Computed values

Q: What does LDA give for ZrMoCN (#160)?
A: The E<sub>f</sub> is -1.09 eV per atom.

Task: estimate the PBEsol result for a 2D sheet of CaMg<sub>2</sub>I<sub>6</sub>.
Answer: E<sub>f</sub> -1.44 eV per atom

Task: estimate the PET-OMAD-S (machine-learned potential) result for Rb2HCl (P4/mbm).
Answer: E<sub>f</sub> -1.03 eV per atom

Task: estimate the LDA result for ordered InSb<sub>0.25</sub>P<sub>0.75</sub> (#215) (remark: doubtful: it includes the strain energy of another functional's geometry).
Answer: E<sub>f</sub> -0.15 eV per atom

Task: estimate the r2SCAN result for Rh<sub>3</sub>Si<sub>2</sub>Se<sub>2</sub> (#166).
Answer: E<sub>f</sub> -0.21 eV per atom

Task: estimate the PET-OMat-S (machine-learned potential) result for Ta<sub>4</sub>Co<sub>7</sub>Ag (#12).
Answer: E<sub>f</sub> -0.05 eV per atom

Q: What does PW91 give for zinc-blende Si<sub>0.5</sub>Ge<sub>0.5</sub>?
A: The E<sub>f</sub> is 0.03 eV per atom.

Q: What does PET-OMAD-S (machine-learned potential) give for GaAl2NAs2 (Imm2)?
A: The E<sub>f</sub> is -0.46 eV per atom.

Q: What does MACE-MPA-0 (machine-learned potential) give for CsInNb<sub>2</sub>O<sub>7</sub> (#123)?
A: The E<sub>f</sub> is -2.24 eV per atom.

Task: estimate the PBE result for Ag<sub>3</sub>AsS<sub>3</sub> (#161).
Answer: E<sub>f</sub> -0.11 eV per atom
In experiments on Ag3AsS3 (R3c), the formation enthalpy is -121.4 kJ/mol (powder, 298 K, EMF with solid electrolyte).

Task: estimate the MS2 result for BaMn<sub>4</sub>O<sub>8</sub> (#166) (remark: doubtful: it includes the strain energy of another functional's geometry).
Answer: E<sub>f</sub> -2.26 eV per atom

Q: What does PBE give for VTiCoSi<sub>2</sub> (#119)?
A: The E<sub>f</sub> is -0.14 eV per atom.

Task: estimate the PW91 result for Au<sub>2</sub>In<sub>2</sub>SnSb (#25) (remark: doubtful: it includes the strain energy of another functional's geometry).
Answer: E<sub>f</sub> -0.13 eV per atom

Q: What does MACE-MPA-0 (machine-learned potential) give for ordered In<sub>0.75</sub>Al<sub>0.25</sub>As (#160)?
A: The E<sub>f</sub> is -0.28 eV per atom.

Q: What does PBE give for Cu<sub>2</sub>CdSnO<sub>4</sub> (#99)?
A: The E<sub>f</sub> is -0.66 eV per atom.

Q: What does AM05 give for Ni<sub>2</sub>CuSb (#225)?
A: The E<sub>f</sub> is -0.16 eV per atom.

Task: estimate the PBE result for Nb3CrP3 (Cmcm).
Answer: E<sub>f</sub> -0.77 eV per atom

Q: What does rev-vdW-DF2 give for CrNi<sub>3</sub>Tl<sub>2</sub>Se<sub>4</sub> (#115)?
A: The E<sub>f</sub> is -0.27 eV per atom.

Task: estimate the PBEsol result for ordered CuIn<sub>0.5</sub>Al<sub>0.5</sub>O<sub>2</sub> (#12).
Answer: E<sub>f</sub> -1.57 eV per atom

Q: What does PBE give for Fe<sub>3</sub>Pt<sub>2</sub>Co<sub>3</sub> (#115)?
A: The E<sub>f</sub> is -0.10 eV per atom.

Task: estimate the PBE+U result for K6TiVO7 (Pc).
Answer: E<sub>f</sub> -2.34 eV per atom

Q: What does PBE+D3(BJ) give for ordered W<sub>0.75</sub>Mo<sub>0.25</sub>S<sub>1.5</sub>Se<sub>0.5</sub> (#156)?
A: The E<sub>f</sub> is -0.86 eV per atom.

Task: estimate the LDA result for WRe<sub>3</sub>Se<sub>2</sub>Te<sub>6</sub> (#156) (remark: doubtful: it includes the strain energy of another functional's geometry).
Answer: E<sub>f</sub> 0.07 eV per atom

Task: estimate the MACE-MPA-0 (machine-learned potential) result for ordered Sr<sub>0.5</sub>Ba<sub>0.5</sub>Ag<sub>2</sub>O<sub>2</sub> (#5).
Answer: E<sub>f</sub> -1.24 eV per atom